When Ca₃AsBr₃ [#221] (keeping the Ca₃AsCl₃ lattice) is calculated with GGA-PBEsol (remark: doubtful), the one-third of the trace of the high-frequency dielectric tensor is 5.735 and the zero-frequency electronic refractive index (directional average) is 2.395.

We ran GGA-PBEsol on CdB₂HfO₆ [#148] and found that its lattice constant a is 4.900 angstrom, its c lattice constant is 15.59 angstrom, its density ρ is 6.279 g/cc, its ⟨dNN⟩ is 1.545 angstrom, its shortest Cd–X distance (X in the first shell) is 2.319 angstrom and its longest Cd–neighbour distance in the first coordination sphere is 2.319 angstrom.

When Au₅CoSn₆ [#164] is calculated with SevenNet-0 (machine-learned potential), the elastic tensor component C44 is 17.33 GPa.

We ran GGA-PBEsol on LiMgSn [#194] and found that its atomic volume is 21.5 Å^3/atom.

We ran GGA-PBEsol on PbCdTe₂ [#123] (remark: doubtful) and found that its N(E) within ~0.2 eV of EF is 0.235 states/eV per atom.

We ran GGA-PBE on defect chalcopyrite ZnIn₂Se₄ ((001) in-plane biaxial strain of +2%) and found that its atomic volume is 28.9 Å^3/atom. When unstrained ZnIn2Se4 (I-4) is measured, the volume is 26.60 Å³/atom (diffraction).

We ran MACE-MPA-0 (machine-learned potential) on IrNiSi₂ [#6] and found that its ΔEf is -0.60 eV atom⁻¹.

When Li₈GeO₆ [#148] is calculated with GGA-PBEsol, the density ρ is 3.089 g/cc, the ⟨dNN⟩ is 1.916 angstrom, the lattice constant a is 5.331 angstrom, the c lattice constant is 14.69 angstrom and the average nearest-neighbor distance at the 6-coordinate Ge site is 1.957 angstrom.

When Zn₄SeS₃ [#215] is calculated with r²SCAN, the density ρ is 4.460 g/cc, the ⟨dNN⟩ is 2.354 angstrom, the lattice constant a is 5.458 angstrom and the average nearest-neighbor distance at the 4-coordinate Zn site is 2.364 angstrom.

We ran rev-vdW-DF2 on VPt₂Se₆ [#164] and found that its N(E) within ~0.2 eV of EF is 0.404 states/eV per atom, its spin polarization P close to the Fermi level is 67.87 % and its maximum site-projected spin moment is 1.462 μ_B.

When Hf₂SnO₆ [#164] is calculated with r²SCAN, the ΔEf is -3.00 eV atom⁻¹.

We ran DFT-LDA on Y₃In₃AlGaN₈ [#8] and found that its theoretical band gap is 1.19 eV.

When HfNb₃N₄ [#25] ((010) in-plane biaxial strain of -1.5%) is calculated with DFT-LDA, the theoretical band gap is 0.00 eV.

We ran PBE+D3(BJ) on ZnGeN₂ [#160] and found that its wavenumber of the lowest-lying optical phonon at the Brillouin zone centre (negative if imaginary) is 120.0 cm-1.

When BN [#194] ((0001) in-plane biaxial strain of +2%) is calculated with GFN1-xTB (tight binding) (remark: without LO-TO splitting), the maximum zone-center phonon frequency (no LO-TO splitting) is 1140 cm-1. In experiments on unstrained BN (hexagonal, P63/mmc), the highest zone-centre phonon is 1370 cm⁻¹ (Lorentz oscillator parameters from literature infrared data).

When rhombohedral GeSb₂Te₄ is calculated with rVV10, the lattice constant a is 4.366 angstrom, the c lattice constant is 41.34 angstrom, the density ρ is 6.033 g/cc and the ⟨dNN⟩ is 3.053 angstrom. Measurements on GeSb2Te4 (R-3m) find a = 4.25, c = 41 Å (trigonal) and a density of 6.467 g/cm³ (stable, layered, calculated from lattice parameters).